Q: What does DFT (LDA) give for Si3GeSn2 (Cm)?
A: The ΔH_f is 0.10 eV/atom.

Task: estimate the DFT-r2SCAN result for Na5AgTe3 (P-62m).
Answer: ΔH_f -0.81 eV/atom

Q: What does rev-vdW-DF2 give for HfSeTe (P3m1)?
A: The ΔH_f is -1.14 eV/atom.

Q: What does DFT-PBEsol give for Li2SbNbO6 (P4/m)?
A: The ΔH_f is -2.11 eV/atom.

Task: estimate the r2SCAN+D3(BJ) result for Ga2AlAs3 (P3m1).
Answer: ΔH_f -0.50 eV/atom

Q: What does PET-OMAD-S (machine-learned potential) give for HfTaSi (Ima2)?
A: The ΔH_f is -0.70 eV/atom.

Task: estimate the DFT (LDA) result for Co3N4 (Fd-3m).
Answer: ΔH_f -0.22 eV/atom

Task: estimate the MACE-MPA-0 (machine-learned potential) result for Pb2ZrSnO6 (P4mm).
Answer: ΔH_f -2.06 eV/atom

Q: What does DFT-PBE give for Sb2TaReO8 (I-4)?
A: The ΔH_f is -1.58 eV/atom.

Task: estimate the PBE+U result for Cs2TlMnF6 (R-3m).
Answer: ΔH_f -2.73 eV/atom

Task: estimate the DFT-PBE result for murdochite-type Ni6MnO8 (Fm-3m) (remark: not the ground state).
Answer: ΔH_f -0.76 eV/atom

Task: estimate the DFT-r2SCAN result for PdNi3GeSi3 (Pm).
Answer: ΔH_f -0.41 eV/atom

Task: estimate the DFT-r2SCAN result for InAl2SbAs2 (Imm2).
Answer: ΔH_f -0.41 eV/atom

Q: What does DFT (LDA) give for Sr3SSe2 (P-6m2) (remark: doubtful: it includes the strain energy of another functional's geometry)?
A: The ΔH_f is -2.09 eV/atom.

Task: estimate the DFT-PBE result for Ta2NbCrV2C4 (Pm).
Answer: ΔH_f -0.45 eV/atom

Q: What does PET-OMAD-S (machine-learned potential) give for Cd3PSb (Cmme)?
A: The ΔH_f is 0.14 eV/atom.

Q: What does MACE-MPA-0 (machine-learned potential) give for Li3AuB4C4 (P2/m)?
A: The ΔH_f is -0.25 eV/atom.

Task: estimate the AM05 result for LaCuOS (P4/nmm) (remark: doubtful: it includes the strain energy of another functional's geometry).
Answer: ΔH_f -2.02 eV/atom

Q: What does MACE-MPA-0 (machine-learned potential) give for HgCdSSe (P3m1)?
A: The ΔH_f is -0.39 eV/atom.

Task: estimate the MACE-MPA-0 (machine-learned potential) result for Sn2HfNbO6 (P4/mmm).
Answer: ΔH_f -2.27 eV/atom

Task: estimate the PW91 result for Sc3AlIn2N6 (C2/m) (remark: doubtful: it includes the strain energy of another functional's geometry).
Answer: ΔH_f -0.96 eV/atom

Task: estimate the SCAN result for TiNiGe2 (Pmn21) (remark: doubtful: it includes the strain energy of another functional's geometry).
Answer: ΔH_f -0.38 eV/atom

Task: estimate the revPBE result for LiZn (Pm-3m).
Answer: ΔH_f -0.14 eV/atom

Task: estimate the revPBE result for CsCl-type CaHg (Pm-3m).
Answer: ΔH_f -0.58 eV/atom
As measured, it has a formation enthalpy of -114 kJ/mol (298 K, Knudsen effusion mass spectrometry).

Q: What does DFT-PBEsol give for tetragonal ZrAl3?
A: The ΔH_f is -0.51 eV/atom.
Experiment gives it a formation enthalpy of -196 kJ/mol (Knudsen effusion).

Q: What does DFT-PBE give for ε-Co3N (remark: doubtful)?
A: The ΔH_f is 0.11 eV/atom.

Q: What does MACE-MPA-0 (machine-learned potential) give for Sn2SSe (C2/m)?
A: The ΔH_f is -0.42 eV/atom.

Q: What does DFT-PBEsol give for Ga2YBN4 (Cm)?
A: The ΔH_f is -0.52 eV/atom.

Q: What does optB88-vdW give for Co3PtSi4 (R3) (remark: doubtful: it includes the strain energy of another functional's geometry)?
A: The ΔH_f is -0.38 eV/atom.

Q: What does DFT-PBEsol give for MnFePd (P3m1) (remark: not the ground state)?
A: The ΔH_f is 0.17 eV/atom.

Q: What does DFT-PBEsol give for La2CrNiO6 (Fm-3m)?
A: The ΔH_f is -2.55 eV/atom.

Q: What does DFT-PBE give for Pt2Re2S7Se (P3m1) (remark: doubtful: it includes the strain energy of another functional's geometry)?
A: The ΔH_f is 0.02 eV/atom.